Simulation summary

At the PBEsol+D3(BJ) level, ZnAlAsS (R3m) (under biaxial strain of -3.6% in the (0001) plane) shows a mean atomic volume of 19.5 Å³ per atom.

According to r2SCAN, magnesium ditantalate (MgTa2O6) (P42/mnm) (under biaxial strain of -1.5% in the (001) plane) has a wavenumber of the lowest-lying optical phonon at the Brillouin zone centre (negative if imaginary) of 31.07 cm^-1, a relative permittivity εr (electronic contribution, averaged over directions) of 4.703, a zero-frequency electronic refractive index (directional average) of 2.169 and an optical anisotropy Δn (ne − no) of 0.107. When unstrained MgTa2O6 (P42/mnm) is measured, the refractive index is 2.07 (in the basal plane, direct focusing in a polarizing microscope).

At the r2SCAN level, Ti2MoAl (P4/mmm) shows a C13 of 96.92 GPa, a C33 of 217.4 GPa, a C44 of 54.78 GPa, a νH of 0.311, a longitudinal wave velocity of the polycrystalline aggregate of 6.354 km/s and a transverse sound velocity vt of the polycrystalline aggregate of 3.329 km/s.

According to MACE-MPA-0 (machine-learned potential), Fe3PbGe2 (P-6m2) (remark: without LO-TO splitting) has a highest optical phonon frequency at Γ of 245 cm^-1.

At the MS1 level, Mo2TaSi3 (Amm2) shows a formation energy per atom of -0.06 eV atom⁻¹.

At the HSE06 level, YBiSbInO6 (R3) (under an applied pressure of 2 GPa) shows a calculated minimum direct energy gap of 4.251 eV.

According to AM05, Ga4N3As (P3m1) has a density of states N(E) averaged over approximately EF ± 0.2 eV of 0.110 states/eV per atom.

At the PET-OMAD-S (machine-learned potential) level, ScLa2Y (P4/mmm) (remark: doubtful: it relaxed to a cell whose proportions differ from the given one's by over 8%) shows an incompressibility of 33 GPa.